compound & symmetry & case & functional & remark & result & expt. \\
\hline
Cd2Zn2S3Se & Pmm2 & - & r2SCAN meta-GGA & - & lattice constant a 3.993 Å; lattice constant b 4.018 Å; lattice constant c 11.52 Å; density 4.766 g/cm³; mean distance to the nearest neighbour 2.417 Å & - \\
ZnCo$_3$N (zinc cobalt nitride) & Pm$\bar{3}$m, #221 & - & DFT-LDA & - & density of states within about 0.4 eV of the Fermi level 1.183 states/eV per atom; spin polarisation near the Fermi level -20.09 %; largest spin moment on one atom 0.579 μB & - \\
strontium carbide (SrC$_2$) & C2/c, #15 & at the lattice parameters of BaC$_2$ & HISS & - & calculated band gap 4.47 eV & - \\
gallium arsenate (GaAsO$_4$) & Cmmm, #65 & - & DFT (PBEsol) & - & hole mass (harmonic mean over directions) 1.303 m_e; shear modulus (Hill average) 112.1 GPa; Young's modulus (Hill average) 283.6 GPa; Poisson's ratio (Hill average) 0.265; longitudinal speed of sound in a polycrystal 7.652 km/s & - \\
LaTaO4 & Cmc21 & - & HSEsol & - & volume 13.3 Å³/atom & volume 13.63 Å³/atom (diffraction) \\
trigonal magnesium neodymium cobalt phosphide MgNdCo2P2 & P-3m1, #164 & - & HSE06 hybrid DFT & - & density of states within about 0.2 eV of the Fermi level 0.336 states/eV per atom; spin polarisation near the Fermi level -6.57 %; largest spin moment on one atom 2.891 μB & - \\
Ba3Ti2S6 & I4/mmm & +0.5% biaxial strain in the (001) plane & rev-vdW-DF2 & - & magnetic moment 0.04 μB/atom & - \\
AuCNS & R3m, #160 & - & LAK & - & calculated band gap 1.20 eV & - \\
TiSiC$_2$ & P$\bar{4}$m2, #115 & - & MACE-MPA-0 (machine-learned potential) & - & lowest optical phonon at the zone centre (negative if imaginary) 118.9 cm⁻¹ & - \\
Co-Cu-Pd compound CoCuPd$_8$ & Cmmm, #65 & at 6 GPa & DFT (PBEsol) & without LO-TO splitting & highest zone-center phonon 254 cm-1 & - \\
Ba$_2$CdF$_6$ (barium cadmium fluoride) & P$\bar{3}$m1, #164 & at the lattice parameters of Ba$_2$MgF$_6$ & DD-RSH-CAM & - & calculated band gap 10.97 eV & - \\
Mg$_2$Ga$_2$S$_2$Se$_3$ & P$\bar{3}$m1, #164 & - & r2SCAN+D3(BJ)-ATM & - & volume 22.0 Å³/atom & - \\